Within HSE06, Au2CdSiSe4 in I-42m is found to have a calculated minimum direct band gap of 0.399 eV and an orientationally averaged effective hole mass (harmonic average) of 0.132 m₀.
Zn2Cd5Se7 in R3m (biaxially strained by +0.5% in the (0001) plane) was studied in r2SCAN, where its calculated minimum direct band gap equals 1.075 eV.
Within HSE06, cubic CsPbBr3 in Pm-3m is found to have a calculated minimum direct band gap of 2.311 eV, an orientationally averaged effective hole mass (harmonic average) of 0.171 m₀, a G_Hill of 8.59 GPa, an aggregate Young's modulus Y (VRH) of 22.51 GPa, a C11 of 45.71 GPa and a C12 of 6.74 GPa. When CsPbBr3 (Pnma) is measured, the hole mass is 0.26 m_e (angle-resolved photoelectron spectroscopy) and the Young's modulus is 15.8 GPa.
BaSrZr2O6 in Imm2 (-1% uniaxial strain along [100]) was studied in PBEsol, where its calculated minimum direct band gap equals 3.576 eV.
Within MS1, Zn3HgMg3O7 in R3m is found to have a calculated minimum direct band gap of 0.271 eV.
C4H16B5NO11 in P1 (biaxially strained by -1.5% in the (001) plane) was studied in HSE12, where its calculated minimum direct band gap equals 7.751 eV.
Within HSE06, Pb2Cd4Se3Te3 in Cm (at 1.5 GPa) is found to have a calculated minimum direct band gap of 1.699 eV and an orientationally averaged effective hole mass (harmonic average) of 0.687 m₀.
Within GW (G0W0@PBEsol), GaScO3 in P6_3/mmc is found to have a calculated minimum direct band gap of 3.561 eV.
Hf3ZrO8 in P-4m2 (-1% biaxial strain in the (110) plane) was studied in PBEsol, where its calculated minimum direct band gap equals 4.315 eV.
AlGaSTeSe in P1 (biaxially strained by -0.5% in the (100) plane) was studied in HSE06, where its calculated minimum direct band gap equals 2.862 eV and its median of the energy distribution of optical transitions equals 6.065 eV.
Within HSE06+D3(BJ), IrSeBr in Pmmn (at 3 GPa) is found to have a calculated minimum direct band gap of 0.655 eV.
Within HSE12s, Cu2BeGeS4 in I-4 (biaxially strained by -0.5% in the (001) plane) is found to have a calculated minimum direct band gap of 2.767 eV and a median of the energy distribution of optical transitions of 7.098 eV.
Ruddlesden–Popper Cd2K3F7 was studied in GW (G0W0@HSE06), where its calculated minimum direct band gap equals 8.803 eV and its median of the energy distribution of optical transitions equals 19.10 eV.
Within GW (G0W0@PBEsol), ordered Zr0.75Ti0.25O2 in P-43m is found to have a calculated minimum direct band gap of 5.397 eV.
Within mBEEF, MgSr2H6 in P-3m1 (uniaxially strained by +2% along [11-20]) is found to have a calculated minimum direct band gap of 3.797 eV.
SnSe2 (tin(IV) selenide) in R-3m was studied in HSE06, where its calculated minimum direct band gap equals 1.550 eV. Measurements on SnSe2 (CdI2 type, P-3m1) find a smallest direct gap of 1.62 eV (single crystal, 300 K, forbidden direct transitions, optical absorption edge).